| Compound | Space group | System | lab value | Theory | Cell volume per atom [Å3/atom] |
|---|---|---|---|---|---|
| monoclinic Pt1 Sn1 Te4 | P2/m | - | - | rev-vdW-DF2 | 27.9 |
| trigonal ordered Hg₀.₅Zn₀.₅Te | P3m1 | - | - | Stillinger-Weber (force field) | 30.9 |
| orthorhombic Hf3 N2 O3 | Cmcm | - | - | r2SCAN meta-GGA | 13.8 |
| antiperovskite La₃AlC | - | (001) biaxial strain, ε = -3% | - | DFT (PBE) | 27.0 |
| HfZr3O8 | Amm2 | -0.5% biaxial strain in the (010) plane | - | PET-OMat-S (machine-learned potential) | 11.4 |
| tetragonal LaOF | - | uniaxial strain ε = -2.4% along [110] | unstrained LaOF (P4/nmm): volume 16.32 Å³/atom (diffraction) | DFT (PBEsol) | 15.5 |
| CaAgPO4 | Cmcm | - | - | DFT (PBEsol) | 12.7 |
| monoclinic Ge1 O4 Zn3 | Cm | - | - | rev-vdW-DF2 | 13.1 |
| WMoTe4 | P21/m | - | - | PBE+D3(BJ) | 24.4 |
| tetragonal Ba4 Bi1 Sb1 | I4mm | (001) biaxial strain, ε = -2% | - | r2SCAN meta-GGA | 43.1 |
| trigonal Mo2 S2 Se1 Te1 | P3m1 | (0001) biaxial strain, ε = -0.5% | - | DFT-LDA | 19.3 |
| rhombohedral Cd5 S1 Se2 Te2 | R3m | - | - | DFT (PBE) | 31.5 |
| orthorhombic O6 Sn2 Ti1 Zr1 | Pmm2 | - | - | DFT (PBE) | 14.5 |
| cubic Ag1 Ga1 Li1 Pt1 | F4̄3m | - | - | DFT (PBEsol) | 14.7 |
| NbN | Fm-3m | at 1.5 GPa | NbN (Fm-3m) at ambient pressure: volume 10.52 Å³/atom (diffraction) | DFT (PBE) | 10.7 |
| monoclinic Ag3 Ni3 Sn2 | Pm | uniaxial strain ε = -0.8% along [100] | - | PET-OMat-S (machine-learned potential) | 16.2 |
| Te1 Zn1 | - | - | volume 28.22 Å³/atom (diffraction) | DFT (PBE) | 29.8 |
| Sc3AlN4 | Cmmm | -1% uniaxial strain along [001] | - | DFT (PBE) | 10.8 |
| orthorhombic Si2 Ti1 V1 | Pmmm | - | - | DFT (PBE) | 13.8 |
| rock-salt LiCl | Fm-3m | at 12 GPa | LiCl (Fm-3m) at ambient pressure: volume 17.00 Å³/atom (diffraction) | CHGNet 0.3.0+D3(BJ) (machine-learned potential) | 13.1 |
| tetragonal Co1 Ir3 Ni2 Si3 | I4̄m2 | - | - | DFT (PBEsol) | 13.8 |
| tetragonal Ca1 O6 Pb1 Ti1 Zr1 | P4mm | - | - | MACE-MPA-0 (machine-learned potential) | 13.8 |
| CuPt-type GaAs₀.₅Sb₀.₅ | - | - | - | SCAN | 25.6 |
| monoclinic C6 Mo1 Ta5 | C2/m | P = 10 GPa | - | DFT (PBEsol) | 10.5 |